Simulation summary

tetragonal LaSc (space group P4/mmm, No. 123) (+2% biaxial strain in the (001) plane) was studied in PET-OMat-S (machine-learned potential), where its frequency of the lowest Γ-point optical mode (negative values denote imaginary frequencies) equals 150.5 1/cm.
In the lab, TiO2 (Pbca) shows a volume of 10.72 Å³/atom (diffraction). brookite titanium dioxide (space group Pbca, No. 61) was studied in r2SCAN meta-GGA, where its cell volume per atom equals 10.7 Å³/atom.
spinel zinc rhodium oxide was studied in TPSS (remark: doubtful: it includes the strain energy of another functional's geometry), where its E_f equals -0.96 eV atom⁻¹.
hexagonal AlNbC₂ (space group P6̄, No. 174) was studied in r2SCAN meta-GGA, where its calculated density equals 5.139 g/cc, its ⟨dNN⟩ equals 2.075 Å, its unit-cell parameter a equals 5.232 Å, its c-axis lattice parameter equals 5.883 Å and its average distance from the Al site to its first coordination shell equals 2.146 Å.
orthorhombic Ba₂TiSnO₆ (space group Pmm2, No. 25) (-1.6% uniaxial strain along [001]) was studied in r2SCAN meta-GGA, where its cell volume per atom equals 13.5 Å³/atom.
Within PET-MAD-S 1.6+D3(BJ) (machine-learned potential), Ge3N4 (space group I-43d) is found to have a structural energy difference relative to the P63/m form of 50.77 meV/atom.
Within optB88-vdW, trigonal ordered WS₀.₇₅Se₁.₂₅ (space group P3m1, No. 156) is found to have a calculated lowest direct bandgap of 1.187 eV.
Within DFT (PBE), orthorhombic SnC₂O₆ (space group C222, No. 21) is found to have a cell volume per atom of 12.3 Å³/atom.
Within SevenNet-l3i5+D3(BJ) (machine-learned potential), rhombohedral Cs₂SnCl₃I₃ (space group R3m, No. 160) is found to have a C44 of 4.28 GPa.
In experiments on CdSnAs2 (I-42d), the Young's modulus is 75 GPa and the transverse speed of sound is 2.06 km/s. Within DFT (PBEsol), tetragonal cadmium tin arsenide (CdSnAs₂) (space group P4̄m2, No. 115) is found to have a Hill-averaged shear modulus GH of 21.68 GPa, a Young's modulus (Voigt–Reuss–Hill average) of 57.49 GPa, a structural energy difference relative to the I4̄2d form of 23.23 meV/atom, a Poisson's ratio (Hill) of 0.326, a longitudinal acoustic velocity (polycrystalline average) of 3.855 km/s and a polycrystalline transverse sound velocity of 1.960 km/s.
Within HSE06 hybrid DFT, LuInN2 (space group P4/mmm) is found to have a calculated lowest direct bandgap of 0.761 eV.
In the lab, LuH2 (Fm-3m) shows a highest zone-centre phonon of 1200 cm⁻¹ (powder, Raman spectroscopy). Within CHGNet 0.3.0 (machine-learned potential), cubic lutetium dihydride (remark: without LO-TO splitting) is found to have a highest-frequency Γ mode without LO–TO splitting of 789 1/cm.
Within MACE-MPA-0+D3(BJ) (machine-learned potential), trigonal ZnAl₂HfO₆ (space group P3̄m1, No. 164) is found to have a frequency of the lowest Γ-point optical mode (negative values denote imaginary frequencies) of 56.95 1/cm.
When FeSe (P4/nmm) is measured, the volume is 19.65 Å³/atom (293 K, diffraction). Within rev-vdW-DF2, orthorhombic iron selenide (FeSe) (space group Cmme, No. 67) is found to have a cell volume per atom of 18.3 Å³/atom.
tetragonal ordered Hf₀.₅Ti₀.₅O₂ (space group I4̄m2, No. 119) (+1% biaxial strain in the (001) plane) was studied in DFT (PBEsol), where its cell volume per atom equals 12.6 Å³/atom.
A nanosheet of ordered SiAs₀.₅P₀.₅ was studied in AM05, where its electron affinity equals 3.67 eV.
CuPt-ordered GaAlAs2 (space group R3m) (+1.2% biaxial strain in the (0001) plane) was studied in DFT (PBE), where its unit-cell parameter a equals 4.109 Å, its c-axis lattice parameter equals 19.77 Å, its calculated density equals 4.248 g/cc, its ⟨dNN⟩ equals 2.489 Å, its min. Ga–1NN distance equals 2.495 Å and its distance from gallium to the furthest atom in its first coordination sphere equals 2.510 Å.
Within r2SCAN meta-GGA, a nanosheet of ordered SnS₀.₅Se₁.₅ (remark: doubtful: the cells may differ in a second way, such as a distortion that only some of them made, so their differences needn't come from the stated change) is found to have an average two-dimensional elastic modulus E2D of 66.43 N/m.
SrIn2Si2 (space group P4mm) was studied in DFT (PBEsol) (remark: doubtful), where its average DOS within approximately ±0.2 eV of the Fermi level equals 0.159 states/eV per atom.
Within GLLB-SC, Sc3GaO6 (space group R3) (on the lattice of In3GaO6) is found to have a calculated bandgap of 6.62 eV.
Experimentally, InSb (F-43m) has a highest zone-centre phonon of 184.8 cm⁻¹. Within MACE-MPA-0 (machine-learned potential), wurtzite InSb (space group P63mc) (remark: without LO-TO splitting) is found to have a highest-frequency Γ mode without LO–TO splitting of 173 1/cm.
Within HSE06 hybrid DFT, trigonal Ga₃Sc₂InN₆ (space group P3m1, No. 156) is found to have a calculated lowest direct bandgap of 2.105 eV.
Within DFT (PBE), a nanosheet of TaSTe (+4% biaxial strain in its plane) is found to have a ⟨dNN⟩ of 2.617 Å, an out-of-plane distance between the outermost atoms of 3.208 Å, a min. Ta–1NN distance of 2.507 Å and a distance from tantalum to the furthest atom in its first coordination sphere of 2.507 Å.
SrAl2ZrO6 (space group Imm2) was studied in RPBE, where its conduction-band effective mass equals 1.25 mₑ.